DFT results

GGA-PBEsol run on aluminum phosphate (space group Cmmm, No. 65) finished: mean atomic volume = 8.1 A^3/atom; vs experiment: AlPO4 (P3121): volume 12.86 Å³/atom (diffraction)
GGA-PBEsol run on Li-Mg-Pt-Bi compound LiMgPtBi (space group F-43m, No. 216) (remark: without LO-TO splitting) finished: highest optical phonon frequency at Γ = 296 cm^-1
r²SCAN+D4 run on MgCs2BrClI2 (space group Immm, No. 71) finished: ε(0) = 8.0
r²SCAN run on B2NP (space group P-4m2) finished: average electron effective mass = 0.32 m₀
GGA-PBEsol run on LaCN2Cl (space group P21/m, No. 11) finished: ε(0) = 14.0
HISS run on V2HfS2Se3Te (space group Cm, No. 8) finished: largest atomic spin magnetic moment = 1.740 μB
WC run on B19 RhMo, +2.4% uniaxial strain along [010], other dimensions held (remark: doubtful) finished: strain-induced change in total energy = 13.84 meV/atom
r²SCAN run on V-Ir compound V3Ir5 (space group Amm2, No. 38) finished: mean atomic volume = 13.7 A^3/atom
r²SCAN run on ordered SrTa0.5Nb0.5F7 (space group Pm, No. 6), -0.75% biaxial strain in the (001) plane finished: lowest optical-branch frequency at the BZ center (negative for an imaginary mode) = 41.14 cm^-1, one-third of the trace of the high-frequency dielectric tensor = 2.445, static refractive index n(0) averaged over directions = 1.564
LAK run on Ta4Nb (space group P-1) finished: electronic density of states near the Fermi level (within about 0.4 eV) = 1.235 states/eV per atom
DD-r²SCANH run on NaGeCl3 (space group R3c, No. 161), +2.25% biaxial strain in the (0001) plane finished: calculated band gap = 6.70 eV
GGA-PBEsol run on sodium silver indium sulfide (NaAgIn2S4) (space group I-4, No. 82) finished: average electron effective mass = 0.16 m₀
OFR2 run on Hf-V-Ru compound HfV3Ru4 (space group P4/mmm, No. 123) finished: magnetic moment = 0.26 Bohr magnetons per atom
r²SCAN run on Al-Ag-Zn compound AlAgZn (space group P-6m2, No. 187) (remark: doubtful) finished: average Fermi velocity = 8.543 10⁵ m/s
PBEsol+D3(BJ) run on Rb2Na2STe (space group P4mm), on the lattice of Cs2Na2STe finished: calculated band gap = 1.86 eV
HSE run on W5Ru (space group Cmmm) (remark: doubtful: it includes the strain energy of another functional's geometry) finished: ΔEf = 0.15 eV atom⁻¹